Formula  Space group  System  Theory  Remark  Result  experiment
hexagonal MoReS₂Te₂  P-6m2  -  revPBE  -  calculated energy band gap 0.00 eV  -
tetragonal Ba₂RuNbO₆  P4/mmm  at p = 7.5 GPa  r2SCAN  -  net magnetization 0.12 Bohr magnetons per atom  -
tetragonal YSc₂N₃  I4/mmm  -2.25% biaxial strain parallel to (110)  CHGNet 0.3.0 (machine-learned potential)  -  total energy per atom referenced to zero strain 11.66 meV/atom; mean in-plane stress (negative in compression) -6.707 GPa  -
AgSbTeSe  R3m  -  PBEsol  -  ⟨vF⟩ 5.885 10⁵ m/s  -
trigonal In₅GaP₆  P31m  -  r2SCAN  -  calculated density 4.638 g/cm³; average nearest-neighbor distance ⟨dNN⟩ 2.475 angstrom; a-axis length 7.124 angstrom; cell parameter along the c axis 6.758 angstrom; mean P-site bond distance (CN = 4) 2.526 angstrom  -
tetragonal Au₃PTe₄  I-42m  -  PBEsol  -  DOS near EF (about ±0.2 eV) 0.350 states/eV per atom  -
h-boron nitride  -  +1% biaxial strain parallel to (0001)  GFN1-xTB (tight binding)  doubtful  mh* (harmonic average over directions) 1.274 m_0  -
orthorhombic HfSi₂O₆  C222  -  HSE06@PBE  -  calculated smallest valence-to-conduction band gap at the same k-point 7.016 eV  -
As2Te3  C2/m  -  HSE06  -  calculated smallest valence-to-conduction band gap at the same k-point 0.796 eV  band gap 1.0 eV (monoclinic, 0 K)
trigonal WMoS₃Te  P3m1  -  GW (G0W0@PBE)  -  calculated energy band gap 0.97 eV  -
trigonal HfZr₃Nb₂N₆  P3m1  -1% biaxial strain parallel to (0001)  PBEsol  -  average volume per atom 11.2 A^3/atom  -
tetragonal ordered Ga₀.₅Al₀.₅Sb  P-4m2  at p = 1 GPa  PBE  -  relative volume change -1.989 %  -
tetragonal sodium technetate(VII)  I4₁/a  at p = 3 GPa  r2SCAN  -  calculated smallest valence-to-conduction band gap at the same k-point 3.016 eV  -
cubic LiPdAl₂  Fm-3m  -  PBEsol  -  heat of formation -0.64 eV/atom  -
ZnHgBr4  -  sheet, +3.6% biaxial strain in its plane  PBE  -  lowest zone-centre optic mode frequency (negative when imaginary) -154.6 cm-1  -
tetragonal MgFe₂B₂  I4/mmm  -  PET-OMat-S (machine-learned potential)  not the ground state  polycrystalline shear modulus in the Voigt-Reuss-Hill approximation 87.18 GPa; Young's modulus (Voigt–Reuss–Hill average) 225.5 GPa; elastic modulus C11 257.0 GPa; elastic modulus C12 192.1 GPa; elastic modulus C13 97.45 GPa; elastic modulus C33 349.8 GPa  -
AlNbSe2Te2  P-6m2  -  SCAN  -  DOS near EF (about ±0.2 eV) 1.071 states/eV per atom  -
hexagonal BaCuP  P6₃/mmc  +1% axial strain along [0001] at fixed cross-section  vdW-DF  -  DOS near EF (about ±0.2 eV) 0.077 states/eV per atom; total energy per atom referenced to zero strain 0.805 meV/atom; uniaxial normal stress (compression negative) 0.848 GPa  -
tetragonal MnCuTe₂  P4/mmm  -  PBE  doubtful  DOS near EF (about ±0.2 eV) 0.534 states/eV per atom; ⟨vF⟩ 6.355 10⁵ m/s  -
hexagonal ZrFe₆Sn₆  P6/mmm  -  PBE  -  maximum local spin moment 2.340 Bohr magnetons  -
RbLaAl2Ge2  Pmm2  -  PBE  -  average volume per atom 26.6 A^3/atom  -
tetragonal AuReO₄  I4₁/a  -  PBEsol  doubtful: it relaxed to a cell whose proportions differ from the given one's by over 8%  average volume per atom 13.6 A^3/atom  -
orthorhombic TaWSi₄  Cmmm  -  PET-MAD-S 1.6 (machine-learned potential)  without LO-TO splitting  maximum zone-center phonon frequency (no LO-TO splitting) 389 cm-1  -
rhombohedral MoSTe  R3m  -  optB88-vdW  without LO-TO splitting  maximum zone-center phonon frequency (no LO-TO splitting) 400 cm-1  -
hexagonal CuFe  P-6m2  -  SevenNet-0 (machine-learned potential)  -  elastic modulus C44 36.68 GPa; Poisson's ratio from the Hill-averaged bulk and shear moduli 0.340; isotropic aggregate VP 4.753 km/s; polycrystalline transverse sound velocity 2.341 km/s; elastic Debye temperature θD 340.5 K  -
InGa5Se4S2  Cm  +3.6% biaxial strain in the (100) plane, other dimensions held  PBE+D3(BJ)  -  average nearest-neighbor distance ⟨dNN⟩ 2.458 angstrom; shortest In nearest-neighbour distance 2.545 angstrom; maximum first-shell In–neighbour separation r_max 2.669 angstrom  -
cubic calcium difluoride  -  +1% uniaxial strain parallel to [001]  PBE+D3(BJ)  without LO-TO splitting  maximum zone-center phonon frequency (no LO-TO splitting) 319 cm-1  unstrained CaF2 (fluorite, Fm-3m): highest zone-centre phonon 320 cm⁻¹ (Raman spectroscopy)
VSnSe₄  -  two-dimensional crystal, fixed TaSnSe₄ cell  LDA  -  WF 5.79 eV  -
hexagonal Pt₂Si₃  P6₃/mmc  -  PBE  -  lowest zone-centre optic mode frequency (negative when imaginary) -29.07 cm-1  -
rhombohedral tin(IV) oxide  R32  -  HSE06@PBE  -  calculated smallest valence-to-conduction band gap at the same k-point 3.725 eV  SnO2 (P42/mnm): band gap 3.6 eV (300 K, optical)
orthorhombic PbSiCSn  Pmm2  -1% uniaxial strain parallel to [010]  rev-vdW-DF2  -  a-axis length 3.128 angstrom; lattice constant b 3.378 angstrom; cell parameter along the c axis 8.521 angstrom; calculated density 6.749 g/cm³; average nearest-neighbor distance ⟨dNN⟩ 2.215 angstrom; shortest Si nearest-neighbour distance 1.834 angstrom  -
orthorhombic IrFe₃  Cmmm  at p = 4 GPa  LAK  -  net magnetization 2.37 Bohr magnetons per atom  -